| formula | space group | theory | V/N [Å³/atom] | observed |
|---|---|---|---|---|
| NaCl-type BaTe | - | PBE0 | 43.7 | volume 42.62 Å³/atom (diffraction) |
| Cd₃As₂O₆ | C2/m | r2SCANh | 17.7 | - |